{"formula": "KNaMg2Ge4O10F2", "sg": "C2/m, no. 12", "xc": "DFT (r2SCAN)", "density [g/cm³]": 3.708, "mean distance to the nearest neighbour [Å]": 1.873, "lattice constant a [Å]": 5.481, "lattice constant b [Å]": 9.368, "lattice constant c [Å]": 10.67, "β of the conventional cell [°]": 101.6}
{"formula": "CaCoMnGe2", "sg": "I-4m2, no. 119", "xc": "DFT (PBEsol)", "transverse speed of sound in a polycrystal [km/s]": 3.017, "elastic Debye temperature [K]": 394.9}
{"formula": "AlHfIr2", "sg": "Fm-3m, no. 225", "case": "in the unit cell of MgHfIr2", "xc": "DFT (PBEsol)", "density of states within about 0.2 eV of the Fermi level [states/eV per atom]": 0.905, "mean Fermi velocity [10⁵ m/s]": 3.070, "Drude plasma energy (mean over directions) [eV]": 4.727, "resistivity times mean free path, ρλ (mean over directions) [10⁻¹⁶ Ω m²]": 8.268}
{"formula": "CaAg2", "sg": "Imma, no. 74", "case": "biaxial ε∥ = +3%, (010) plane", "xc": "DFT (r2SCAN)", "longest distance from Ag to its first shell of neighbours [Å]": 3.495, "strain normal to the (010) plane [%]": -2.747}
{"formula": "Ti2Bi5Se12", "sg": "C2/m", "xc": "DFT-LDA", "formation energy [eV/atom]": -0.5}
{"formula": "RbTlCu2I4", "sg": "I222, no. 23", "xc": "PBEsol+D3(BJ)", "remark": "doubtful: it includes the strain energy of another functional's geometry", "formation energy [eV/atom]": -0.7}
{"formula": "Ti2InC MAX phase", "lab value": "resistivity 20 μΩ cm (300 K), resistivity 20 μΩ cm (polycrystal, 295 K)", "xc": "DFT (PBEsol)", "resistivity from phonons at 300 K (in the basal plane) [μΩ cm]": 8.461, "resistivity from phonons at 300 K (along c) [μΩ cm]": 39.90, "electron-phonon coupling constant λ": 0.125, "electrons' mean free path at 300 K [nm]": 18.56}
{"formula": "WMoRu3Ag3", "sg": "Amm2, no. 38", "xc": "DFT (PBEsol)", "formation energy [eV/atom]": 0.4}
{"formula": "HfZrNb2Ge2", "sg": "I4mm", "xc": "r2SCAN+SOC", "volume [Å³/atom]": 18}
{"formula": "SnHfO3", "sg": "R3m", "xc": "BLYP", "electron effective mass [m_e]": 0.41}
{"formula": "Ni2C", "sg": "I4/mcm, no. 140", "case": "at p = 8 GPa", "xc": "CHGNet 0.3.0 (machine-learned potential)", "volume [Å³/atom]": 8}
{"formula": "Mo4WRu3", "sg": "I4/mmm, no. 139", "xc": "DFT (PBEsol)", "lowest optical phonon at the zone centre (negative if imaginary) [cm⁻¹]": -128.6}
{"formula": "ScIn4N5", "sg": "I-4m2, no. 119", "xc": "DD-PBE0", "theoretical smallest direct gap [eV]": 1.116}
{"formula": "Ca2LaFeO6", "sg": "Fm-3m", "xc": "DFT (PBEsol)", "remark": "not the ground state", "electron effective mass [m_e]": 0.90}
{"formula": "21R-silicon carbide", "sg": "R3m, no. 160", "case": "uniaxial strain ε = +2.4% along [1-100]", "lab value": "unstrained SiC (P3m1): volume 10.34 Å³/atom (diffraction)", "xc": "PET-OMAD-S+D3(BJ) (machine-learned potential)", "volume [Å³/atom]": 10}
{"formula": "CdSbP", "sg": "C2, no. 5", "xc": "DFT (PBEsol)", "remark": "doubtful: the gap is so narrow that the bands may be inverted", "electron effective mass [m_e]": 0.09}